Computed values

crystal & symmetry & system & theory & remark & ionization potential [eV] & lab value \\
\hline
cubic Ag2O & Pn-3m & (111) surface, 8.1 Å film & GGA-PBEsol & - & 5.14 & - \\
zinc-blende CdO & - & (110) surface, 3.6 Å film & PBE+D3 & - & 5.75 & - \\
ZrTiS₆ & - & atomically thin sheet & r2SCAN+D3(BJ)-ATM & doubtful & 6.05 & - \\
WMoS2Te2 & Pm & sheet, 1 layer & PBE+D3(BJ) & doubtful & 4.98 & - \\
TiWO₅ & #31 & (100) surface, 5.7 Å film & HSEsol & - & 8.20 & - \\
cubic ZnTe & - & (110) surface, 17.5 Å film & GGA-PBE & - & 5.17 & ionisation energy = 5.76 eV ((110) face) \\
HfSnS₄ & #74 & (110) surface, 10.2 Å film & HSE06@PBE & - & 6.83 & - \\
BiSbSe₃ & #160 & atomically thin sheet, 3 layers & r²SCAN & doubtful & 5.33 & - \\
Ga₂AlPAs₂ & #44 & (010) surface, 5.9 Å film & r²SCAN & - & 5.66 & - \\
Li₂GeO₃ & #36 & (100) surface, 9.6 Å film & HSE06@PBE & - & 7.57 & - \\
Ga₃P₂As & #156 & (112̄0) surface, 3.9 Å film & HSE06@PBE & - & 5.90 & - \\
ZrSnSSe3 & Cm & sheet, 2 layers & GGA-PBE & doubtful & 5.94 & - \\
wurtzite GaN & #186 & (101̄0) surface, 11.2 Å film & GGA-PBEsol & - & 5.75 & GaN (P63mc): ionisation energy = 7.5 eV (p-type; sum of electron affinity and band gap) \\
Cd₅S₄Se & #160 & (112̄0) surface, 4.2 Å film & r²SCAN & - & 6.12 & - \\
HfZrO₄ & #11 & (010) surface, 3.6 Å film & GGA-PBEsol & - & 6.14 & - \\
matlockite-type SrFCl & - & (100) surface, 4.2 Å film & r2SCAN+D3(BJ)-ATM+SOC & - & 8.11 & - \\
cinnabar HgTe & - & (101̄0) surface, 9.6 Å film & PBEsol+D3(BJ) & - & 4.65 & HgTe (F-43m): ionisation energy = 5.5 eV (photoelectric threshold) \\
γ-GaSe & - & atomically thin sheet, 3 layers & PBEsol+D3(BJ) & doubtful & 5.14 & GaSe (P-6m2): ionisation energy = 5.4 eV (ultraviolet photoemission in ultrahigh vacuum) \\
In₃GaSe₃S & #6 & atomically thin sheet, 2 layers & PBE+D3(BJ) & doubtful & 5.67 & - \\
InGaAsSb & #156 & (112̄0) surface, 4.4 Å film & GGA-PBE & - & 5.21 & - \\
InGaPAs & Cm & (010) surface, 8.2 Å film & PBE+D3 & - & 5.25 & - \\
Ga₂InPAs₂ & #119 & (100) surface, 4.0 Å film & GGA-PBEsol & - & 5.01 & - \\
Si3GeSn2 & P3m1 & (11-20) surface, 6.2 Å film, hydrogen-capped & GGA-PBEsol & - & 4.72 & - \\
LaI₃ & #148 & atomically thin sheet, 2 layers & r2SCAN+D3(BJ) & - & 7.09 & - \\
tetragonal LaOCl & - & (100) surface, 6.1 Å film & GGA-PBE & - & 5.11 & - \\
hexagonal Li₃P & #194 & (101̄0) surface, 3.6 Å film & HSE & - & 3.48 & - \\
GeSc₂SeTe₃ & #44 & (010) surface, 5.8 Å film & GGA-PBEsol & - & 4.68 & - \\
Sb₂Se₂Te & #160 & atomically thin sheet, 1 layer & PBE+D3(BJ) & doubtful & 5.43 & - \\
Ga₃Al₂P₅ & #8 & (010) surface, 7.7 Å film & HSE06@PBE & - & 6.00 & - \\
Ge₃SSeTe & #156 & atomically thin sheet, 1 layer & rev-vdW-DF2 & doubtful & 5.81 & - \\
MgSiN₂ & #166 & (112̄0) surface, 8.5 Å film & GGA-PBE & - & 4.82 & - \\
Al2TeSe & R3m & sheet, 2 layers & PBE+D3(BJ) & - & 5.32 & - \\